When Sb substituting for Ge (site 3 of 3) in Ge3Si5 (R3m) (1 in 12) is calculated with DFT-PBEsol, the theoretical widest gap near the Fermi level is 0.338 eV and the theoretical gap between filled and empty levels is 0.000 eV. When the (110) surface of HfCo2Si (P4/mmm) (3.9 Å film) is calculated with DFT-PBEsol, the density of states within about 0.2 eV of the Fermi level is 1.275 states/eV per atom. When B substituting for C in 3C-SiC (F-43m) (1 in 27) is calculated with DFT-PBEsol (remark: doubtful: the moment doesn't fit the electron count, so bands are partly filled on this k-mesh), the net spin moment of the cell is 0.778 μB and the largest spin moment on one atom is 0.049 μB. When Hf2Nb3CN4 (Immm) is calculated with DFT-PBE, the formation energy is -1.21 eV/atom. We ran DFT-PBE on HfSiO4 (hafnium(IV) silicate) (Cmmm) (remark: doubtful: it includes the strain energy of another functional's geometry) and found that its formation energy is -2.92 eV/atom. As measured, HfSiO4 (I41/amd) has a formation enthalpy of -2050 kJ/mol, or -3.542 eV/atom (powder, 298 K, drop solution calorimetry). We ran DFT-r2SCAN on barium substituting for actinium in AcN (actinium mononitride) (P63mc) (substituted fraction x = 1/18) and found that its lattice constant a is 4.303 Å, its lattice constant c is 6.208 Å, its mean distance from the doped site to its 4 nearest neighbours is 2.730 Å and its change in volume per atom is -0.257 %. We ran PET-OMat-S (machine-learned potential) on Zn substituting for In (next to 6 Sb) in InSb (Cmcm) (1 in 12) and found that its substitution energy is 0.39 eV. We ran DFT-PBEsol on CoCu2 (C2/m) and found that its shortest distance between two atoms is 2.388 Å. When TiIrSi2 (Pmn21) is calculated with PET-OMat-S (machine-learned potential), the formation energy is -0.61 eV/atom. We ran PBE+U on nitrogen substituting for oxygen (next to 1 Si and 1 Ti) in TiSiO4 (titanium orthosilicate) (P321) (12.5% N doping) and found that its theoretical widest gap near the Fermi level is 3.010 eV and its theoretical gap between filled and empty levels is 0.000 eV. When a neutral arsenic self-interstitial in cubic boron monoarsenide (F-43m) (32-atom supercell) is calculated with DFT-PBE (remark: doubtful: the moment doesn't fit the electron count, so bands are partly filled on this k-mesh), the net spin moment of the cell is 0.778 μB and the largest spin moment on one atom is 0.057 μB. When the neutral oxygen vacancy (site 1 of 4) in LiGeNbO5 (Pnma) (32-atom supercell) is calculated with DFT-PBE, the largest shift of a host atom is 0.416 Å. When Al3Ni2 (R-3m) is calculated with DFT-PBE, the density of states within about 0.2 eV of the Fermi level is 0.385 states/eV per atom. We ran DFT (LDA) on the (100) surface of ZrO2 (P42/nmc) (5.4 Å film) and found that its ionization energy is 5.07 eV. We ran PBE+D3(BJ) on Bi5SbSeTe8 (Cm) and found that its lattice constant a is 20.17 Å, its lattice constant b is 4.330 Å, its lattice constant c is 14.14 Å, its density is 7.723 g/cm³, its mean distance to the nearest neighbour is 3.060 Å and its β of the conventional cell is 127.9 °. When ordered Cd0.5Hg0.5S (11-20) (P3m1) (6.2 Å thick film) is calculated with HSE06@PBE, the theoretical smallest direct gap is 2.550 eV. We ran WC on Al substituting for Sn (next to 3 Ge and 1 Sn) in Sn3Ge2Si (P3m1) (1 in 12) (remark: doubtful: it includes the strain energy of another functional's geometry) and found that its substitution energy is 0.13 eV. We ran DFT-r2SCAN on ordered In0.2Ga0.4Al0.4Sb (R3m) and found that its theoretical band gap is 0.30 eV. When rutile titanium(IV) oxide (001) (P42/mnm) (7.4 Å thick film) is calculated with DFT-PBEsol, the ionization energy is 5.72 eV. In experiments on it, the ionisation energy is 7.57 eV (single crystal, (001) face, UPS work function plus XPS valence-band edge). We ran DFT-PBE on Sc substituting for Ti in ilmenite-type ZnTiO3 (R-3) (1 in 8) and found that its lattice constant a is 5.148 Å, its lattice constant c is 14.05 Å, its mean distance from the doped site to its 6 nearest neighbours is 2.114 Å and its change in volume per atom is 0.927 %. When a (100) slab of SnSb (tin antimonide) (P4/mmm) (12.4 Å thick film) is calculated with DFT-PBE, the work function is 4.14 eV. We ran rev-vdW-DF2 on an isolated sheet of LiAgReI6 (R3) (1-layer slab) and found that its electron affinity is 5.44 eV. We ran DFT-PBEsol on the neutral palladium vacancy in PdNiGe (P4/nmm) (24-atom supercell, referenced to the pure elements) and found that its formation energy is 1.56 eV. We ran DFT (LDA) on a (001) slab of K (elemental potassium) (Im-3m) (7.8 Å thick film) and found that its work function is 1.17 eV. Measurements on K (Im-3m) find a work function of 2.2 eV (approximate value, photoelectric). We ran DFT-PBEsol on ordered LiCl0.5Br0.5 (11-20) (P3m1) (4.0 Å thick film) and found that its theoretical band gap is 5.54 eV. We ran r2SCAN+D3(BJ) on the (010) surface of BaSe2 (C2/c) (9.6 Å film) and found that its theoretical smallest direct gap is 1.239 eV. When the (010) surface of GaAl2P3 (Imm2) (11.7 Å film) is calculated with DFT-r2SCAN (remark: doubtful: it includes the strain energy of another functional's geometry), the surface energy is 1.08 J/m2. When PdNiGe2 (100) (Pmn21) (5.3 Å thick film) is calculated with DFT-PBEsol, the work function is 4.45 eV. When ordered Hf0.5Zr0.5N (010) (C2/m) (4.8 Å thick film) is calculated with DFT-PBEsol, the surface energy is 3.07 J/m2. We ran revPBE on Ni2Ge (dinickel germanide) (P63/mmc) and found that its volume is 12.3 Å³/atom. We ran DFT-PBEsol on phenacite-type trigermanium tetranitride and found that its volume is 12.4 Å³/atom. When a neutral Sb-on-Mg antisite (site 4 of 7) in Mg14SnSb (Amm2) (32-atom cell) is calculated with DFT (LDA) (remark: doubtful), the density of states within about 0.4 eV of the Fermi level is 0.400 states/eV per atom.